Calculated properties

## delafossite copper(I) aluminate [R-3m]
SevenNet-l3i5 (machine-learned potential) results
average volume per atom: 10.2 Å³ per atom
measured: volume 10.04 Å³/atom (diffraction)

## SnZnTe2 [Cm]
PBEsol results
DOS within ~0.2 eV of EF: 0.237 states/eV per atom
average Fermi velocity: 7.832 10⁵ m/s
Voigt–Reuss–Hill shear modulus: 20.44 GPa
Hill-averaged Young's modulus: 53.34 GPa
Voigt-Reuss-Hill Poisson ratio ν_VRH: 0.305
isotropic aggregate VP: 3.312 km s⁻¹